First-principles data

Crystal  Space group  Method  E<sub>form</sub> [eV per atom]  experiment
monoclinic SrHI<sub>3</sub>O<sub>9</sub>  #14  DFT-PBE  -0.8  -
ZnSe  -  vdW-DF3-opt2  -0.7  formation enthalpy = -163.2 kJ/mol (zincblende, 300 K)
L12 FePd<sub>3</sub>  #221  r2SCANh  -0.2  formation enthalpy = -63.99 kJ/mol (high-temperature direct synthesis calorimetry)
ferrosilite (FeSiO<sub>3</sub>)  #61  r2SCAN+rVV10  -2.4  formation enthalpy = -1195 kJ/mol (orthorhombic)
half-Heusler TiPtSn  #216  vdW-DF3-opt2  -0.8  -
sulvanite Cu<sub>3</sub>NbSe<sub>4</sub>  #215  HSE06+D3  -0.5  -
MgAl<sub>2</sub>O<sub>4</sub> spinel  -  vdW-DF-cx  -3.1  formation enthalpy = -2299.1 kJ/mol, or -3.4041 eV/atom (spinel, 298.15 K, about 15% inversion)
tetragonal Ti<sub>2</sub>Ag  #139  optB88-vdW  -0.1  formation enthalpy = -6.901 kJ/mol, or -0.02384 eV/atom (powder, direct synthesis calorimetry)
tetragonal U<sub>3</sub>Si  -  r2SCAN+rVV10, corrected for spin-orbit coupling  -0.3  formation enthalpy = -22 kcal/mol (298 K)
FeSi-type OsSi  -  HSE06+D3  -0.6  formation enthalpy = -65.2 kJ/mol (298 K)
Td-WTe<sub>2</sub>  -  r2SCAN0  -0.2  formation enthalpy = -38 kJ/mol (single crystal, 298.15 K, fluorine combustion calorimetry)
Y3Sc2Al3O12  Ia-3d  DFT-PBEsol  -3.5  -
α-PdSn<sub>2</sub>  -  vdW-DF-cx  -0.4  formation enthalpy = -150 kJ/mol, or -0.518 eV per atom (at 300 K, by direct drop calorimetry)
Ru2CeSi2  I4/mmm  DFT-r2SCAN  -0.9  -
NaCl  -  DFT-PBE  -1.8  formation enthalpy = -411.15 kJ/mol, or -2.1306 eV/atom (298.15 K)
NaYbP2S6  P-1  revPBE+D3  -0.9  -